First-principles data

PBEsol run on LiH2OBr [Cmcm] finished: V/N = 12 Å³/atom [experimental value: volume = 12.80 Å³/atom (diffraction)]